Relaxed structures from a DFT study of interstitial Ag in BN (F-43m)

They can include metastable forms and reference structures, such as a clean host or a free molecule. Learned potentials proposed many of the starting structures, and made any amorphous part.

A periodic cell (AgB64N64, charge +2, net moment 1 μB), relaxed in r2SCAN with forces of up to 0.35 eV/Å left:
129
Lattice="-7.2194 0 7.2194 0 7.2194 7.2194 -7.2194 7.2194 0" pbc="T T T"
B -5.434 7.208 1.799
B -7.21 8.995 1.797
N -2.423 2.475 2.421
N -4.631 4.711 2.604
N -6.367 6.325 2.703
N -8.081 8.053 2.7
Ag -3.613 3.209 3.617
B -3.617 5.271 3.613
B -5.579 5.43 3.576
B -7.237 7.195 3.613
B -8.959 8.951 3.556
B -5.426 9.016 3.62
B -7.208 10.802 3.615
N -6.345 4.497 4.514
N -8.135 6.301 4.516
N -4.488 6.268 4.486
N -9.943 8.1 4.506
N -6.319 8.095 4.518
N -8.126 9.904 4.502
N -2.607 4.701 4.627
N -4.816 2.478 4.814
B -7.248 5.404 5.423
B -9.036 7.202 5.415
B -1.803 7.208 5.431
B -7.227 9.004 5.426
B -3.622 9.017 5.425
B -5.42 10.805 5.418
B -7.206 12.6 5.429
B -5.498 3.571 5.495
B -5.466 7.239 5.465
B -10.887 8.95 5.494
B -9 10.783 5.45
B -3.582 5.425 5.576
N -8.132 4.502 6.317
N -4.519 4.494 6.341
N -9.933 6.3 6.314
N -6.324 6.302 6.32
N -8.131 8.105 6.319
N -4.521 8.096 6.316
N -9.947 9.905 6.324
N -6.323 9.902 6.321
N -8.122 11.7 6.328
N -6.378 2.691 6.374
N -2.707 6.322 6.361
N -11.75 8.054 6.366
B -7.227 3.595 7.225
B -9.03 5.401 7.205
B -5.425 5.403 7.246
B -10.836 7.195 7.215
B -7.227 7.211 7.226
B -3.616 7.194 7.235
B -12.655 8.996 7.244
B -9.026 9.004 7.225
B -5.425 9.006 7.228
B -1.799 8.996 7.207
B -10.837 10.803 7.244
B -7.225 10.798 7.227
B -3.616 10.803 7.206
B -9.023 12.602 7.245
B -5.43 12.602 7.205
B -7.227 14.406 7.225
N -8.075 2.692 8.07
N -9.935 4.494 8.104
N -6.321 4.501 8.128
N -11.747 6.324 8.082
N -8.13 6.301 8.127
N -4.52 6.3 8.131
N -13.543 8.092 8.126
N -9.932 8.095 8.131
N -6.322 8.105 8.128
N -2.703 8.053 8.078
N -11.74 9.904 8.129
N -8.13 9.903 8.127
N -4.505 9.906 8.123
N -9.934 11.706 8.13
N -6.329 11.701 8.12
N -8.124 13.498 8.12
B -10.875 5.425 8.871
B -8.96 3.562 8.956
B -7.207 5.401 9.027
B -8.988 7.236 8.986
B -5.416 7.202 9.035
B -10.833 9.016 9.027
B -7.225 9.005 9.026
B -3.558 8.952 8.957
B -12.638 10.813 9.033
B -9.034 10.806 9.032
B -5.447 10.788 9.002
B -10.836 12.612 9.036
B -7.247 12.604 9.022
B -9.022 14.391 9.021
N -8.108 4.493 9.93
N -6.317 6.299 9.929
N -11.743 8.109 9.927
N -8.135 8.096 9.928
N -4.508 8.101 9.94
N -13.54 9.903 9.928
N -9.935 9.906 9.93
N -6.326 9.907 9.943
N -11.737 11.71 9.931
N -8.134 11.707 9.93
N -9.932 13.511 9.929
N -9.966 6.266 9.963
B -7.217 7.194 10.832
B -10.838 7.307 10.835
B -9.029 9.016 10.831
B -10.837 10.813 10.835
B -7.245 10.805 10.835
B -12.635 12.611 10.835
B -9.037 12.613 10.835
B -10.836 14.412 10.835
B -8.875 5.421 10.868
B -5.494 8.952 10.885
N -8.088 6.322 11.743
N -9.932 8.111 11.738
N -6.369 8.055 11.748
N -11.739 9.906 11.735
N -8.133 9.904 11.735
N -13.538 11.706 11.735
N -9.935 11.711 11.733
N -11.74 13.51 11.736
B -9.035 10.814 12.636
B -10.836 12.612 12.633
B -12.649 14.389 12.649
B -7.247 8.997 12.654
N -8.131 8.092 13.538
N -9.933 9.904 13.535
N -11.739 11.707 13.534
N -13.548 13.498 13.544

A periodic cell (AgB64N64, net moment 1 μB), relaxed in r2SCAN:
129
Lattice="-7.2194 0 7.2194 0 7.2194 7.2194 -7.2194 7.2194 0" pbc="T T T"
B -3.639 3.621 0.026
B -1.765 2.888 1.769
B -5.441 7.236 1.825
B -7.169 8.934 1.843
N -4.736 4.728 2.536
N -2.562 2.147 2.568
N -6.356 6.34 2.728
N -8.064 8.024 2.742
Ag -3.47 3.575 3.464
B -7.229 3.615 3.631
B -0.024 3.622 3.642
B -9.036 5.406 3.635
B -5.458 5.445 3.603
B -7.21 7.181 3.641
B -3.642 7.251 3.646
B -5.436 9.03 3.64
B -8.982 8.859 3.678
N -6.332 4.51 4.529
N -8.133 6.299 4.543
N -4.528 6.328 4.529
N -6.33 8.12 4.536
N -8.143 9.924 4.515
N -9.943 8.075 4.559
N -4.659 2.568 4.661
N -2.533 4.724 4.733
B -5.432 0.005 5.436
B -7.236 1.808 5.433
B -9.04 3.613 5.44
B -5.438 3.585 5.441
B -10.846 5.418 5.436
B -7.229 5.405 5.438
B -9.039 7.208 5.445
B -5.43 7.217 5.433
B -1.821 7.237 5.444
B -7.23 9.027 5.434
B -3.637 9.03 5.439
B -5.435 10.834 5.438
B -7.226 12.649 5.449
B -3.6 5.444 5.46
B -10.872 9.012 5.454
B -9.018 10.873 5.465
N -4.528 4.51 6.332
N -9.944 6.337 6.325
N -6.336 6.316 6.336
N -8.137 8.131 6.331
N -4.535 8.12 6.331
N -9.945 9.939 6.332
N -6.331 9.929 6.332
N -6.353 2.713 6.354
N -8.149 4.511 6.353
N -2.727 6.339 6.357
N -11.75 8.114 6.351
N -8.102 11.734 6.364
B -5.429 1.808 7.239
B -7.231 3.607 7.234
B -3.628 3.615 7.232
B -5.436 5.405 7.231
B -9.041 5.474 7.215
B -7.231 7.239 7.233
B -3.639 7.18 7.213
B -10.854 7.252 7.229
B -1.838 8.935 7.171
B -9.042 9.042 7.234
B -5.431 9.027 7.233
B -7.235 10.838 7.238
B -9.037 12.631 7.24
B -5.445 12.649 7.229
B -7.231 14.425 7.234
N -8.051 2.557 8.051
N -6.353 4.511 8.15
N -10.016 4.682 8.088
N -4.543 6.299 8.134
N -11.779 6.399 8.095
N -8.135 6.352 8.136
N -2.741 8.025 8.066
N -13.536 8.105 8.135
N -9.946 8.145 8.136
N -6.331 8.131 8.137
N -11.755 9.934 8.14
N -8.138 9.934 8.139
N -4.513 9.924 8.144
N -9.944 11.731 8.139
N -6.362 11.733 8.103
N -8.132 13.523 8.133
B -5.438 3.613 9.043
B -3.632 5.406 9.039
B -10.968 5.546 9.013
B -7.214 5.474 9.043
B -5.442 7.209 9.042
B -9.045 7.26 9.047
B -3.674 8.857 8.985
B -10.851 9.039 9.044
B -7.231 9.042 9.044
B -9.04 10.833 9.043
B -5.463 10.875 9.021
B -7.237 12.632 9.04
B -9.028 14.386 9.032
B -9.34 4.33 9.343
N -6.324 6.337 9.944
N -11.76 8.144 9.949
N -8.136 8.145 9.947
N -4.558 8.075 9.944
N -13.568 9.929 9.94
N -9.947 9.936 9.947
N -6.332 9.939 9.945
N -11.755 11.73 9.946
N -8.138 11.732 9.945
N -9.944 13.522 9.944
N -8.088 4.687 10.018
N -9.959 6.39 9.961
B -5.433 5.418 10.848
B -7.226 7.251 10.856
B -9.042 9.039 10.853
B -5.453 9.011 10.875
B -10.849 10.832 10.851
B -10.851 14.415 10.854
B -9.005 5.547 10.97
N -8.094 6.4 11.783
N -9.948 8.144 11.76
N -6.349 8.115 11.751
N -11.753 9.935 11.753
N -8.139 9.934 11.756
N -13.555 11.736 11.752
N -9.945 11.73 11.756
N -11.753 13.529 11.754
N -8.133 8.105 13.537
N -9.939 9.929 13.567
N -11.751 11.736 13.556
N -13.548 13.541 13.55
